{"compound": "half-Heusler YPdSb", "method": "PBEsol", "remark": "without LO-TO splitting", "top optical phonon [cm-1]": 179}
{"compound": "rhombohedral ZnTe", "space_group": "R3m", "method": "r2SCAN", "remark": "without LO-TO splitting", "top optical phonon [cm-1]": 194, "observed": "ZnTe (zinc blende, F-43m): highest zone-centre phonon 177 cm⁻¹ (single crystal, 300 K, off-resonance Raman)"}